First-principles data

Within r2SCAN, Hg1 Te6 Zn5 (Cm, No. 8) (-1% equibiaxial strain in (100)) is found to have an a-axis lattice constant of 7.607 Å, a unit-cell parameter b of 12.99 Å, a unit-cell edge length c of 7.502 Å, a density of 6.132 g/cc, a mean NN distance of 2.643 Å and a shortest center-to-vertex distance in the Te coordination polyhedron of 2.617 Å.
Ge1 O8 Ti3 (P312, No. 149) (ε = -4.5% along [0001], all other strain components zero) was studied in PET-OMat-S+D3(BJ) (machine-learned potential) (remark: without LO-TO splitting), where its highest phonon wavenumber at q = 0 (without LO–TO splitting) equals 1056 cm^-1.
SrGeSe3 (R32) was studied in MACE-MPA-0 (machine-learned potential) (remark: without LO-TO splitting), where its highest phonon wavenumber at q = 0 (without LO–TO splitting) equals 200 cm^-1.
Within r2SCAN, vacancy-ordered double perovskite Cs2PtBr6 (Fm-3m, No. 225) is found to have a static dielectric constant of 5.7.
Within LDA, Al2 Co1 Ni1 (P4/mmm, No. 123) (at 16 GPa) is found to have a lowest q = 0 optical phonon frequency ν_opt (minus sign if imaginary) of 217.0 cm^-1.
In1 S2 Sb1 (R-3m, No. 166) was studied in PBE, where its average volume per atom equals 25.5 Å^3/atom.
Within PBEsol, Co1 Ru1 Si2 V2 (R-3m, No. 166) (biaxially strained by -1.5% in the (0001) plane, cell otherwise fixed) is found to have a mean NN distance of 2.361 Å, a shortest center-to-vertex distance in the Ru coordination polyhedron of 2.411 Å and a maximum distance from Ru to its first-shell neighbors of 2.538 Å.
Cr1 Ni1 O3 (R3, No. 146) was studied in PBE, where its density equals 5.556 g/cc, its mean NN distance equals 1.933 Å, its a-axis lattice constant equals 4.934 Å, its unit-cell edge length c equals 13.50 Å and its average distance from the Ni site to its 6 nearest neighbors equals 2.004 Å.
O2 V1 (P4_2/mnm, No. 136) (at the lattice parameters of SnO2) was studied in PBE, where its lowest q = 0 optical phonon frequency ν_opt (minus sign if imaginary) equals -386.6 cm^-1.
Within PBEsol, Nb1 O6 Sn2 Ti1 (I4mm, No. 107) (biaxially strained by +3% in the (001) plane, cell otherwise fixed) is found to have a mean NN distance of 2.027 Å, a shortest center-to-vertex distance in the O coordination polyhedron of 1.776 Å and a maximum distance from O to its first-shell neighbors of 2.069 Å.
Mg4 O8 Pb1 Si1 (F-43m, No. 216) was studied in MACE-MPA-0 (machine-learned potential) (remark: without LO-TO splitting), where its highest phonon wavenumber at q = 0 (without LO–TO splitting) equals 714 cm^-1.
O3 Sr1 Ti1 (P4mm, No. 99) (at the lattice parameters of BaTiO3) was studied in PBE, where its mean NN distance equals 2.061 Å and its average distance from the Sr site to its 12 nearest neighbors equals 2.890 Å.
Al5 Ti3 (Pmmm, No. 47) (-1% [100] uniaxial strain) was studied in EAM (force field), where its energy relative to the unstrained structure equals 0.610 meV atom⁻¹ and its σ (uniaxial, tension positive) equals -1.173 GPa.
Hf1 S8 Ti3 (P-4m2, No. 115) was studied in PBE, where its average volume per atom equals 18.9 Å^3/atom.
C1 Si7 (Amm2, No. 38) was studied in PBEsol, where its average volume per atom equals 17.3 Å^3/atom.
Within LDA, Cl4 Zr1 (P2/c, No. 13) (at 6 GPa) (remark: doubtful) is found to have a reciprocal of the direction-averaged inverse hole effective mass of 1.133 m₀.
Al1 Zn1 (Pmma, No. 51) was studied in BLYP (remark: doubtful: it relaxed to a cell whose proportions differ from the given one's by over 8%; without LO-TO splitting), where its highest phonon wavenumber at q = 0 (without LO–TO splitting) equals 279 cm^-1.
Ge1 Si3 (Fmm2, No. 42) was studied in PET-OMat-S (machine-learned potential), where its bulk modulus B equals 74 GPa.
LiH (Fm-3m) was studied in PBE+D3(BJ), where its calculated energy gap equals 2.89 eV.
When SiO2 (amorphous) is measured, the electron mass is 0.5 m_e (film, tunnelling effective mass, thermally grown thin oxide, Fowler-Nordheim tunnelling). SiO2 (P6222) (-0.75% uniaxial strain along [1-100]) was studied in PBEsol, where its average electron effective mass equals 0.52 m₀.
As measured, GeSe (Pnma) has a volume of 22.57 Å³/atom (diffraction). Within PET-OMAD-S (machine-learned potential), rock-salt GeSe (Fm-3m, No. 225) is found to have an average volume per atom of 21.5 Å^3/atom.
Ba2TiSnO6 (P4/mmm) was studied in PBE, where its average volume per atom equals 13.9 Å^3/atom.
S3 Sb4 Te3 (C2/m, No. 12) (at 1 GPa) was studied in PBE+D3(BJ), where its a-axis lattice constant equals 19.88 Å, its unit-cell parameter b equals 4.049 Å, its unit-cell edge length c equals 6.857 Å, its density equals 5.832 g/cc, its mean NN distance equals 2.763 Å and its shortest center-to-vertex distance in the Sb coordination polyhedron equals 2.596 Å.
Within r2SCAN, AgCuSn (I4/mmm) (+1% uniaxial strain along [110]) is found to have a calculated energy gap of 0.00 eV.
As1 Ga1 In1 P1 (P-4m2, No. 115) (-2.4% equibiaxial strain in (110)) was studied in PBE, where its a-axis lattice constant equals 4.125 Å, its unit-cell edge length c equals 11.46 Å, its density equals 4.950 g/cc, its mean NN distance equals 2.482 Å, its shortest center-to-vertex distance in the Ga coordination polyhedron equals 2.426 Å and its maximum distance from Ga to its first-shell neighbors equals 2.472 Å.
Within PBE+U, Cu2 F7 Mn1 Ni1 (Imma, No. 74) is found to have a heat of formation of -2.06 eV/atom.
Cu2 Hf1 Si4 Y1 (P4mm, No. 99) was studied in PBEsol, where its density of states N(E) averaged over approximately EF ± 0.2 eV equals 0.431 states/eV per atom.
Within PBE, Nb1 O8 Sc2 Ta1 (C2, No. 5) (at the lattice parameters of Y2TaNbO8) is found to have a mean NN distance of 1.970 Å and an average distance from the Sc site to its 8 nearest neighbors of 2.365 Å.
Within vdW-DF2, W2Ti2SeTe7 (P3m1) (remark: doubtful: it includes the strain energy of another functional's geometry) is found to have a heat of formation of -0.16 eV/atom.
Within PBE, In1 N5 Sc2 Y2 (R3m, No. 160) is found to have an average electron effective mass of 0.36 m₀.
CsCrS2 (R-3m) was studied in r2SCAN, where its bulk modulus B equals 57 GPa.
C2 Ir1 Y1 (Amm2, No. 38) was studied in RPBE (remark: doubtful: it includes the strain energy of another functional's geometry), where its heat of formation equals -0.36 eV/atom.